| compound | symmetry | system | method | volume [Å³ per atom] | expt. |
|---|---|---|---|---|---|
| orthorhombic MgO₄PtTi | No. 74 | +2% uniaxial deformation along [001] | PBEsol | 12 | - |
| rock-salt CsCl | Fm-3m | at 2 GPa | r2SCAN | 39 | CsCl (Fm-3m) at ambient pressure: volume 43.24 Å³/atom (diffraction) |
| rhombohedral Al₂As₇GaIn₄ | No. 160 | - | MACE-MPA-0 (machine-learned potential) | 27 | - |
| cubic BaSeO₄ (barium selenate) | No. 216 | external pressure of 2.5 GPa | PET-OMat-S (machine-learned potential) | 18 | BaSeO4 (Pnma) at ambient pressure: volume 15.63 Å³/atom (293 K, diffraction) |